DFT results

fluorite-type strontium chloride, biaxially strained by -1.5% in the (001) plane by DFT (PBEsol) (remark: without LO-TO splitting) -> highest zone-center phonon 192 cm-1
Zr₂PbAsTe₂ (P4̄m2) by r2SCAN+D3(BJ) (remark: without LO-TO splitting) -> highest zone-center phonon 204 cm-1
Ti₃Co₂Cu (P4/mmm), biaxially strained by -3% in the (001) plane by rMS-RPBEl -> density of states within about 0.2 eV of the Fermi level 0.829 states/eV per atom, spin polarisation near the Fermi level 24.16 %, largest spin moment on one atom 1.179 μB
YCuS₂ (P4̄2₁m) by PET-OMAD-S (machine-learned potential) -> formation energy -1.39 eV/atom
MgTlAsCl₆ (P312) by hybrid DFT (HSE06) -> calculated smallest direct gap 4.185 eV
Sn₂CGe (P6₃mc) by hybrid DFT (HSE06) -> volume 21.8 Å³/atom
tin diiodide (R3̄m) by MGGAC -> calculated smallest direct gap 2.391 eV [measured: SnI2 (layered 2H-PbI2 type (1T) monolayer, P-3m1): band gap = 2.9 eV (monolayer, film, scanning tunnelling spectroscopy)]
SnGe₂SiO₈ (Cmmm) by TM -> hole mass (harmonic mean over directions) 1.395 m_e
Ti3Ga5 (Pmmm) by DFT (PBEsol) (remark: without LO-TO splitting) -> highest zone-center phonon 306 cm-1
Cd₂SeTe (I4̄2d) by r2SCAN+SOC (remark: doubtful: it includes the strain energy of another functional's geometry) -> formation energy -0.65 eV/atom
gamma-InSe (R3m), at 4 GPa by rev-vdW-DF2 (remark: without LO-TO splitting) -> highest zone-center phonon 235 cm-1 [measured: InSe (gamma (layered), R3m) at ambient pressure: highest zone-centre phonon = 227 cm⁻¹ (Raman)]
TiMoCSi (Pmm2) by DFT (PBEsol) -> lowest optical phonon at the zone centre (negative if imaginary) 50.91 cm⁻¹
Ti₆HfAl (P6̄m2) by hybrid DFT (HSE06) -> density of states within about 0.2 eV of the Fermi level 0.569 states/eV per atom
Li₃YSc₂S₃Te₃ (P31m), biaxially strained by +1.6% in the (101̄0) plane by HISS -> volume 25.2 Å³/atom
magnesium hafnate (R3̄) by DFT (r2SCAN) -> highest zone-centre vibration of the computed cell 674.8 cm⁻¹
AgTlI2 (I4/mcm), at 1 GPa by hybrid DFT (HSE06) -> volume 33.4 Å³/atom [measured: AgTlI2 (I4/mcm) at ambient pressure: volume = 33.30 Å³/atom (diffraction)]